First-principles data

## Ag1 As1 Ga2 S2 (space group Cmc2$_1$)
r²SCAN results
theoretical least direct gap: 0.95 eV

## H1 I2 K1 (space group I4/mcm)
r2SCANh results
theoretical least direct gap: 4.89 eV
theoretical band gap with spin-orbit coupling: 4.46 eV
density: 3.49 g/cm³
energy above competing phases: 10 meV/atom

## Mo1 S2 (space group P$\bar{6}$m2)
HSE results
theoretical least direct gap: 2.14 eV
theoretical band gap with spin-orbit coupling: 1.74 eV

## Ti3SnO8 (space group P2/m)
B3LYP results
theoretical least direct gap: 4.21 eV
theoretical band gap with spin-orbit coupling: 4.01 eV
density: 4.45 g/cm³
energy above competing phases: 102 meV/atom

## Cu1 La1 O2 (space group P6$_3$/mmc)
HSE results
theoretical least direct gap: 3.94 eV

## Ca2 Cu1 O6 Te1 (space group P$\bar{1}$)
r2SCAN+U results
theoretical least direct gap: 2.29 eV

## tetragonal As$_2$O$_5$
HSE results
theoretical least direct gap: 3.72 eV
density: 4.45 g/cm³
energy above competing phases: -130 meV/atom
observed: As2O5 (phase not stated): density = 4.32 g/cm³ (amorphous powder)

## chalcopyrite AgGaTe$_2$
HSE results
theoretical least direct gap: 1.25 eV
observed: band gap = 1.32 eV